Computed values

compound & symmetry & experimental value & functional & volume [Å³/atom] \\
\hline
TiTaW2Mo4 & P4/mmm & - & PBEsol & 15.6 \\
MgGa2S4 & P-42m & MgGa2S4 (C2/c): volume = 20.81 Å³/atom (diffraction) & SOGGA & 21.3 \\